- orthorhombic sodium nitrite (Imm2), under +0.75% shear between [010] and [100]: DFT-PBEsol polycrystalline longitudinal sound velocity 4.418 km s⁻¹, S-wave velocity of the polycrystalline material 2.318 km s⁻¹, θ_D from the mean sound velocity 326.4 K; vs observed: unstrained NaNO2 (Imm2): Debye temperature 302 K (single crystal, calorimetric, specific heat below about 4 K)